Calculated properties

We ran DFT (LDA) on SnGeS₃ in P3̄1m and found that its mean atomic volume is 21 Å^3/atom. When SnGeS3 (P21/c) is measured, the volume is 24.47 Å³/atom (diffraction).
We ran DFT (r2SCAN) on YFeSi in Pnma and found that its mean atomic volume is 16 Å^3/atom.
We ran DFT (PBEsol) on Cu₂CdPbS₃Te in Cm and found that its density ρ is 5.929 g/cc, its average nearest-neighbor distance is 2.380 Å, its lattice parameter a is 8.063 Å, its b-axis lattice constant is 8.154 Å, its unit-cell parameter c is 6.990 Å and its cell angle beta (conventional cell) is 125.2 deg.
When PbLaFeSnO₆ in Pc is calculated with DFT (PBEsol) (remark: not the ground state), the lowest zone-center optical phonon frequency (negative if imaginary) is 48.38 cm⁻¹.
When TaMoCr₂C₂ in Pm is calculated with hybrid DFT (HSE06), the Debye temperature from elastic constants is 572.4 K.
We ran optPBE-vdW on Ca₂RuCu₃O₆ in C2/m (with the lattice vectors of Ca₂RuAg₃O₆) and found that its calculated electronic band gap is 0.0 eV.
We ran r²SCAN0 on AlGeTaO6 in P42nm (+2% uniaxial strain along [001]) and found that its calculated electronic band gap is 4.7 eV.
When Ga₃N₂P in Cmc2₁ is calculated with DFT (PBEsol), the average electron effective mass is 0.15 m0.
We ran DFT (LDA) on B3N2P in Fmm2 (at 3 GPa) and found that its mean atomic volume is 10 Å^3/atom.
When VAu2 in Immm is calculated with DFT (LDA) (remark: not the ground state), the D(E) averaged from about 0.2 eV below to about 0.2 eV above EF is 1.166 states/eV per atom, the avg. Fermi velocity vF is 2.157 10⁵ m/s, the spin polarisation of the electronic states near the Fermi level is 71.28 % and the highest spin magnetic moment among all atomic sites is 1.630 μ_B.
We ran DFT (LDA) on YNiAg in Pmma and found that its D(E) averaged from about 0.2 eV below to about 0.2 eV above EF is 0.749 states/eV per atom.
When ZrSn₂Te₆ in P3̄m1 is calculated with r²SCAN+D3(BJ), the mean atomic volume is 32 Å^3/atom.
We ran DFT (r2SCAN) on Rb₂AsSiH in P2₁/m and found that its first-shell ⟨d⟩ at the Si site is 1.564 Å.
We ran hybrid DFT (HSE06) on CrRhPtPd in P4mm and found that its formation energy per atom is -0.3 eV atom⁻¹.
We ran DFT (PBEsol) on CrPt₇ in Fm3̄m and found that its mean atomic volume is 15 Å^3/atom.
We ran BEEF-vdW on Si₉C₇ in R3m and found that its mean atomic volume is 12 Å^3/atom.